Computed values

PBE predicts that Cs3BO3 (C2/m) (no spin) has a computed least direct gap of 1.43 eV.

r²SCAN linear response, mean field gives Sr3TiTcO7 (I4mm) a mean-field Néel temperature by linear response of 1167 K.

r²SCAN gives Zn2Fe(CN)6 (P-31m) a net magnetic moment of 0.00 μB per atom.

r²SCAN+rVV10 predicts that HfTeSe2 (P21/m) has a volume of 25.3 Å³ per atom.

r²SCAN predicts that EuTaO3 (Pm-3m) has a density of 9.70 g/cm³, a cohesive energy of 6.81 eV/atom and a states at Fermi level of 0.24 per eV per atom.

diffusion Monte Carlo on cohesion (with LDA's fixed nodes, against r²SCAN) gives KIO4 (P2/c) a correction by diffusion Monte Carlo to the cohesive energy of -0.14 eV per atom.

r²SCAN gives BaNi2F6 (Fm-3m) a density of 4.84 g/cm³, an energy above competing phases of 29 meV/atom and a cohesive energy of 4.74 eV/atom.

As measured, As2Te3 (P21/c) has a band gap of 1.0 eV. HSE06 predicts that As2Te3 (P21/c) has a computed least direct gap of 1.29 eV.

r²SCANh gives Ba2RuH4 (P42/mnm) a net magnetic moment of 0.00 μB per atom.

r²SCAN predicts that Ta2CuBe3 (R-3m) has a largest atomic moment of 0.16 μB, a magnetisation of 0.08 T, a size of the spin polarisation at Fermi level of 55 % and a lead of parallel spins over the best other order of 3 meV per magnetic atom.

r²SCAN gives GdCu3S3 (R-3) a volume of 17.7 Å³ per atom.

r²SCAN gives Ba2SrMoO6 (P21/c) a density of 5.83 g/cm³, an energy above competing phases of -16 meV/atom and a cohesive energy of 5.72 eV/atom.

r²SCAN gives NaFeCr4Se8 (F-43m) a volume of 21.8 Å³ per atom.

PBE predicts that RbEuGdS3 (P3m1) has a volume of 27.7 Å³ per atom.

r²SCAN predicts that Sr2CoGa2O7 (P-421m) has a net magnetic moment of 0.00 μB per atom.

PBE predicts that Sc2Cu2Be15 (C2/m) has a density of 3.09 g/cm³, an energy above competing phases of 22 meV/atom, a cohesive energy of 3.91 eV/atom and a states at Fermi level of 0.31 per eV per atom.

r²SCAN predicts that KBeH3 (I4/mmm) has a density of 1.32 g/cm³ and a cohesive energy of 2.61 eV/atom.

HSE06 gives ZnRu2Se4S (Pca21) a computed least direct gap of 1.49 eV.

r²SCAN+rVV10 predicts that BaP3 (C2/m) has a formation energy of -0.85 eV per atom.

PBEsol+DMFT at 600 K with U = 5.6 eV predicts that spinel CaCr2O4 (u: 5.6, double counting: following, kelvin: 600) has a magnetic ions' share of the states at the poorer edge of the gap by DMFT, taken as 0 if there is no gap or a wide band sets it of 82 %.

r²SCAN gives La3MnP3Se (R3m) a density of 4.91 g/cm³ and a cohesive energy of 5.06 eV/atom.

r²SCAN+rVV10 predicts that Cs2RhF5 (P4/mmm) has a formation energy of -2.52 eV per atom.

r²SCAN gives UFeB2 (Pnma) a density of 11.73 g/cm³, an energy above competing phases of 151 meV/atom, a cohesive energy of 5.92 eV/atom and a states at Fermi level of 0.79 per eV per atom.

As measured, YVO4 (I41/amd) has a volume of 13.28 Å³/atom (diffraction). PBE predicts that YVO4 (I41/amd) has a volume of 13.6 Å³ per atom.